First-principles data

GGA-PBEsol run on rhodochrosite (MnCO₃) [R3̄c], +1% uniaxial strain parallel to [0001] finished: cell volume per atom = 10 Å3/atom [lab value: unstrained MnCO3 (R-3c): volume = 10.29 Å³/atom (295 K, diffraction)]
GGA-PBEsol run on HgZnSeTe [Cc] finished: cell volume per atom = 28 Å3/atom
r2SCAN+rVV10 run on C₅H₅NO₃S [P2₁/c], under 4 GPa finished: cell volume per atom = 8 Å3/atom [lab value: C5H5NO3S (P21/c) at ambient pressure: volume = 10.26 Å³/atom (298 K, diffraction)]
GGA-PBEsol run on Ce₂PdIn₈ [P4/mmm] finished: cell volume per atom = 24 Å3/atom
r2SCAN+D3(BJ) run on C₃H₆NSb [C2/c], under 4 GPa finished: cell volume per atom = 10 Å3/atom [lab value: C3H6NSb (C2/c) at ambient pressure: volume = 12.48 Å³/atom (173 K, diffraction)]
LDA run on LiAg₂F₄ [Fd3̄m] finished: cell volume per atom = 13 Å3/atom
r²SCAN run on Sn3SSeTe [Cm] finished: cell volume per atom = 29 Å3/atom
LDA run on V₂CrMo [P4/mmm] finished: cell volume per atom = 13 Å3/atom